- NaAgH₃ [I4/mmm, no. 139]: r²SCAN N(E) within ~0.2 eV of EF 0.098 states/eV per atom
- Ag₂AuCoO₄ [Pm, no. 6]: r2SCANh (remark: doubtful: it relaxed to a cell whose proportions differ from the given one's by over 8%) maximum spin magnetic moment on a single atom 1.716 μB
- Ru₂CuNi [Pmm2, no. 25]: r²SCAN ρ 10.86 g cm⁻³, mean NN distance 2.528 Å, length of lattice vector a 2.658 Å, lattice parameter b 3.636 Å, cell length c 5.131 Å, average nearest-neighbor distance at the 12-coordinate Cu site 2.596 Å
- SrCd2PtPb [I4mm], on the lattice of SrMg2PtPb: MACE-MPA-0 (machine-learned potential) (remark: doubtful: it relaxed to a cell whose proportions differ from the given one's by over 8%) lowest zone-centre optic mode frequency (negative when imaginary) 49.79 cm^-1
- LaGa₆AlN₈ [P4̄2m, no. 111]: PET-OMAD-S (machine-learned potential) elastic stiffness constant C44 58.46 GPa, ν_VRH 0.344, longitudinal sound velocity vl (polycrystalline) 6.282 km s⁻¹, transverse elastic wave velocity in the polycrystal 3.065 km s⁻¹, θD from elastic constants 444.2 K
- Cs2LiAuF6 [I4/mmm], +6.75% shear strain between [110] and [001]: r²SCAN lowest zone-centre optic mode frequency (negative when imaginary) 53.03 cm^-1, ⟨ε∞⟩ 2.574, directionally averaged long-wavelength refractive index 1.604
- wurtzite ZnTe, -2.4% equibiaxial strain in (101̄0): AM05+U ⟨ε∞⟩ 8.200, directionally averaged long-wavelength refractive index 2.864 [experimental value: unstrained ZnTe (F-43m): electronic permittivity 7.28, refractive index 2.719 (at 2000 nm, 293 K, recommended fit to published measurements)]
- Ta₂Rh₂In [I4/mmm, no. 139]: PET-OMAD-S (machine-learned potential) volume 16.6 Å^3/atom
- NiGe₂ [Fm3̄m, no. 225]: WC N(E) within ~0.2 eV of EF 0.370 states/eV per atom, average Fermi velocity 7.922 10⁵ m/s
- FrInO₂ [I4̄2d, no. 122]: GGA-PBEsol lowest zone-centre optic mode frequency (negative when imaginary) 57.15 cm^-1, ⟨ε∞⟩ 4.217, directionally averaged long-wavelength refractive index 2.054, linear birefringence (e-ray index minus o-ray index) -0.049
- Ba₂CaNbO₆ [C2/m, no. 12]: LAK N(E) within ~0.2 eV of EF 0.918 states/eV per atom
- ordered W₀.₈Mo₀.₂C [P6̄m2, no. 187]: r2SCAN-L volume 10.5 Å^3/atom
- B₂Al₄P₃As₃ [P3m1, no. 156]: r²SCAN electron effective mass 0.19 m_0
- KNa₂SbO₄ [I4̄2m, no. 121]: PET-OMAD-S (machine-learned potential) elastic stiffness constant C44 18.06 GPa, ν_VRH 0.318, longitudinal sound velocity vl (polycrystalline) 4.044 km s⁻¹, transverse elastic wave velocity in the polycrystal 2.088 km s⁻¹, θD from elastic constants 273.8 K
- YCu4Ga2 [I4/mmm], on the lattice of YCu4Al2: DFT-LDA N(E) within ~0.2 eV of EF 0.347 states/eV per atom
- Ti₄RhCu₃ [P4mm, no. 99]: r²SCAN (remark: without LO-TO splitting) ω_max(Γ) 302 cm^-1
- CaPtNiSi₂ [I4̄m2, no. 119]: optPBE-vdW volume 16.8 Å^3/atom
- Ba2MgS2Cl2 [I4/mmm]: BLYP formation energy from the elements -2.17 eV/atom
- Ga2PSb [P3m1], +1% uniaxial strain along [1-100], other dimensions held: r²SCAN mean NN distance 2.448 Å, minimum first-shell distance around P 2.373 Å, largest P–ligand distance in the first coordination shell 2.482 Å
- HgO [P3221], +1.5% biaxial strain in the (11-20) plane: BLYP+D3 lowest zone-centre optic mode frequency (negative when imaginary) 42.39 cm^-1
- ordered Mg₀.₅Cd₀.₅Cu [Fm3̄m, no. 225]: SG4 formation energy from the elements -0.04 eV/atom
- Au2Ga2GeO6 [C2/m], at 9 GPa: PET-OMat-S (machine-learned potential) volume 12.4 Å^3/atom
- Hf₃W₂ [R3̄m, no. 166]: PET-OMAD-S (machine-learned potential) formation energy from the elements 0.06 eV/atom
- NaZn₂AlTe₄ [I4̄2m, no. 121]: r²SCAN hole effective mass mh* harmonically averaged over directions 0.355 m_0